DFT results

orthorhombic Na₄Ag₂PSb in #38 by GGA-PBEsol => transverse sound velocity v_t of the polycrystalline aggregate 2.013 km s⁻¹, Debye temperature (elastic) 232.9 K
rhombohedral silver indium telluride (AgInTe₂) in #160 by r2SCAN meta-GGA => transverse sound velocity v_t of the polycrystalline aggregate 1.397 km s⁻¹, Debye temperature (elastic) 144.3 K [lab value: AgInTe2 (I-42d): transverse speed of sound 1.504 km/s (polycrystal, 295 K, ultrasonic pulse-echo); AgInTe2 (chalcopyrite, I-42d): Debye temperature 156 K (calorimetric, 0 K value, low-temperature specific heat)]
Ac4N2TeSeI2 in Cm by PET-MAD-S 1.6 (machine-learned potential) => transverse sound velocity v_t of the polycrystalline aggregate 1.478 km s⁻¹, Debye temperature (elastic) 153.3 K
orthorhombic NiSc in #63 by GGA-PBEsol => transverse sound velocity v_t of the polycrystalline aggregate 2.483 km s⁻¹, Debye temperature (elastic) 330.8 K
cubic La₆Sc₂SO in #225 by GGA-PBEsol => transverse sound velocity v_t of the polycrystalline aggregate 2.230 km s⁻¹, Debye temperature (elastic) 241.0 K
Mo2RhNi in Pmmm by GGA-PBEsol => transverse sound velocity v_t of the polycrystalline aggregate 3.462 km s⁻¹, Debye temperature (elastic) 482.8 K
orthorhombic Sr₂AgMg in #38 by GGA-PBEsol => transverse sound velocity v_t of the polycrystalline aggregate 1.563 km s⁻¹, Debye temperature (elastic) 161.3 K
tetragonal La₄Y₄Bi₃Sb in #107 by PET-MAD-S 1.6 (machine-learned potential) => transverse sound velocity v_t of the polycrystalline aggregate 1.957 km s⁻¹, Debye temperature (elastic) 204.7 K
orthorhombic Al₅P₂As₂Sb in #44 by GGA-PBEsol => transverse sound velocity v_t of the polycrystalline aggregate 3.381 km s⁻¹, Debye temperature (elastic) 393.9 K
orthorhombic MgCd₃Se₂Te₂ in #35 by r2SCAN meta-GGA => transverse sound velocity v_t of the polycrystalline aggregate 1.696 km s⁻¹, Debye temperature (elastic) 180.1 K
tetragonal PtCu₃ in #139 by GGA-PBEsol => transverse sound velocity v_t of the polycrystalline aggregate 2.251 km s⁻¹, Debye temperature (elastic) 326.0 K
PdPt2Sn4 in Cm by MACE-MPA-0 (machine-learned potential) => transverse sound velocity v_t of the polycrystalline aggregate 1.619 km s⁻¹, Debye temperature (elastic) 195.9 K
triclinic Nb₃VSe₁₀ in #1 by PET-OMat-S (machine-learned potential) => transverse sound velocity v_t of the polycrystalline aggregate 2.073 km s⁻¹, Debye temperature (elastic) 239.4 K
hexagonal barium oxide (BaO) in #176 by GGA-PBEsol => transverse sound velocity v_t of the polycrystalline aggregate 1.337 km s⁻¹, Debye temperature (elastic) 143.7 K [lab value: BaO (rock salt, Fm-3m): transverse speed of sound 2.473 km/s (280 K, adiabatic, Hill average of single-crystal constants, ultrasonic pulse), Debye temperature 290.9 K (298 K, from elastic constants, Hill average of single-crystal elastic constants, ultrasonic pulse)]
orthorhombic HfSn₂GeO₈ in #47 by GGA-PBEsol => transverse sound velocity v_t of the polycrystalline aggregate 3.604 km s⁻¹, Debye temperature (elastic) 528.6 K
rhombohedral ScAl₄AgSe₈ in #160 by PET-MAD-S 1.6 (machine-learned potential) => transverse sound velocity v_t of the polycrystalline aggregate 2.195 km s⁻¹, Debye temperature (elastic) 260.1 K